Calculated properties

In3PAs2 [I-4m2] by r2SCAN → lattice constant a 4.271 Å, lattice constant c 18.12 Å, density 5.278 g/cm³, mean distance to the nearest neighbour 2.606 Å
Ru2Al3 [I4/mmm] by PBE → lattice constant a 3.099 Å, lattice constant c 14.37 Å, density 6.810 g/cm³, mean distance to the nearest neighbour 2.559 Å
MoVSn2Se8 [Pm], +0.8% biaxial strain in the (001) plane by rev-vdW-DF2 → lattice constant a 8.899 Å, lattice constant b 3.572 Å, lattice constant c 8.850 Å, density 6.001 g/cm³, mean distance to the nearest neighbour 2.595 Å, shortest distance from V to its first shell of neighbours 2.449 Å
MoSSe, two-dimensional (2D) nanosheet by PBE → lattice constant a 3.250 Å, mean distance to the nearest neighbour 2.459 Å, height between the outermost atoms 3.233 Å
ordered TaW0.5Mo0.5S4 [Cm] by r2SCAN+D3(BJ) → lattice constant a 25.07 Å, lattice constant b 3.252 Å, lattice constant c 5.643 Å, density 6.652 g/cm³, mean distance to the nearest neighbour 2.420 Å, β of the conventional cell 102.9 °
protoenstatite (MgSiO3) by LDA → lattice constant a 9.209 Å, lattice constant b 8.620 Å, lattice constant c 5.281 Å, density 3.181 g/cm³, mean distance to the nearest neighbour 1.692 Å, shortest distance from Mg to its first shell of neighbours 1.982 Å [experiment: a = 9.349, b = 8.929, c = 5.361 Å (diffraction, on the paper's own axes), density = 3.1 g/cm³ (protoenstatite, 293 K)]
calcite-type AlBO3 by PBE → lattice constant a 4.507 Å, lattice constant c 13.93 Å, density 3.487 g/cm³, mean distance to the nearest neighbour 1.498 Å [experiment: a = 4.464, c = 13.745 Å (diffraction)]
SrMn2ZrO6 [P4/mmm], at 12 GPa by PBEsol → lattice constant a 3.655 Å, lattice constant c 7.379 Å, density 6.480 g/cm³, mean distance to the nearest neighbour 1.974 Å, mean distance from the Mn site to its 6 nearest neighbours 1.845 Å
HfV2O7 [Pa-3], +2.4% biaxial strain in the (111) plane by PBEsol → lattice constant a 8.939 Å, density 3.655 g/cm³, mean distance to the nearest neighbour 1.740 Å, shortest distance from V to its first shell of neighbours 1.693 Å, longest distance from V to its first shell of neighbours 1.763 Å, strain normal to the (111) plane -2.485 % [experiment: unstrained HfV2O7 (Pa-3): a = 8.753 Å (diffraction)]
ordered Hf0.75Ti0.25N [Pm-3m], +1% biaxial strain in the (111) plane by r2SCAN → lattice constant a 4.477 Å, density 11.84 g/cm³, mean distance to the nearest neighbour 2.238 Å, shortest distance from Hf to its first shell of neighbours 2.238 Å, longest distance from Hf to its first shell of neighbours 2.238 Å, strain normal to the (111) plane -0.842 %
wurtzite MgTe, +1% uniaxial strain along [1-100] by PBEsol → lattice constant a 4.591 Å, lattice constant c 7.395 Å, density 3.765 g/cm³, mean distance to the nearest neighbour 2.790 Å, shortest distance from Mg to its first shell of neighbours 2.790 Å, longest distance from Mg to its first shell of neighbours 2.795 Å [experiment: unstrained MgTe (wurtzite, P63mc): a = 4.52, c = 7.33 Å, density = 3.85 g/cm³]
InGaAsSb [Pmm2] by PBEsol → lattice constant a 4.287 Å, lattice constant b 4.326 Å, lattice constant c 6.124 Å, density 5.574 g/cm³, mean distance to the nearest neighbour 2.582 Å, shortest distance from As to its first shell of neighbours 2.523 Å
tetragonal GeO2, +0.75% biaxial strain in the (110) plane by PBE → lattice constant a 4.501 Å, lattice constant c 2.928 Å, density 5.858 g/cm³, mean distance to the nearest neighbour 1.909 Å, shortest distance from O to its first shell of neighbours 1.906 Å, longest distance from O to its first shell of neighbours 1.967 Å [experiment: unstrained GeO2 (rutile, P42/mnm): a = 4.39, c = 2.86 Å; unstrained GeO2 (α, tetragonal, P42/mnm): density = 6.239 g/cm³ (293 K)]
ordered Ga0.5Al0.5Sb [P-4m2] by PBEsol → lattice constant a 4.349 Å, lattice constant c 6.124 Å, density 4.877 g/cm³, mean distance to the nearest neighbour 2.657 Å
Ba3ZrTi2O9 [Pmm2], -1% uniaxial strain along [001] by PBEsol → lattice constant a 4.061 Å, lattice constant b 12.06 Å, lattice constant c 4.086 Å, density 6.166 g/cm³, mean distance to the nearest neighbour 2.115 Å, shortest distance from Ti to its first shell of neighbours 1.838 Å
ordered Hf0.5Ti0.5O2 [Pmmn], at 5 GPa by PBE → lattice constant a 3.458 Å, lattice constant b 3.499 Å, lattice constant c 10.29 Å, density 7.743 g/cm³, mean distance to the nearest neighbour 1.980 Å [experiment: Hf0.5Ti0.5O2 (Pbcn) at ambient pressure: density = 7.21 g/cm³]